SnHfO4 (Cmmm); r²SCAN; hole mass (harmonic mean over directions): 1.667 m_e
dolomite CaMgC2O6 (R-3), at 9 GPa; SCAN (remark: doubtful); hole mass (harmonic mean over directions): 3.980 m_e
ordered Ge0.25Si0.75 (#156), ε_[0001] = -1%, uniaxial; r²SCAN; hole mass (harmonic mean over directions): 0.215 m_e; energy relative to the unstrained cell: 1.396 meV/atom; uniaxial stress, positive in tension: -2.129 GPa
antifluorite K2Se (#225), same cell size and shape as K2S; GGA-PBE (remark: doubtful); hole mass (harmonic mean over directions): 2.717 m_e
GaAl2N3 (I4/mmm); rev-vdW-DF2; hole mass (harmonic mean over directions): 0.745 m_e
famatinite-type In0.25Ga0.75P; r²SCAN; hole mass (harmonic mean over directions): 0.220 m_e
Ca-Mg-Bi compound CaMg2Bi2 (#164); GGA-PBEsol; hole mass (harmonic mean over directions): 0.093 m_e; vs measured: hole mass = 0.46 m_e (single crystal, density-of-states mass from room-temperature Seebeck and Hall data)
cubic BAs (F-43m), +3% uniaxial strain along [111]; SCAN; hole mass (harmonic mean over directions): 0.239 m_e; energy relative to the unstrained cell: 12.61 meV/atom; uniaxial stress, positive in tension: 9.736 GPa
cubic InP (#216), 4 GPa; GGA-PBE; hole mass (harmonic mean over directions): 0.162 m_e; vs measured: InP (F-43m) at ambient pressure: hole mass = 0.4 m_e (298 K)
ordered Sc0.5Al0.5N (#123); GLLB-SC; hole mass (harmonic mean over directions): 0.430 m_e
AlBAs2 (P-4m2), -1% biaxial strain in the (001) plane; PBE+D3(BJ); hole mass (harmonic mean over directions): 0.225 m_e; energy relative to the unstrained cell: 1.942 meV/atom; mean in-plane stress, positive in tension: -1.754 GPa
2H-SiC (#186); GFN1-xTB (tight binding); hole mass (harmonic mean over directions): 1.056 m_e; vs measured: SiC (phase not stated): hole mass = 1 m_e (mean value)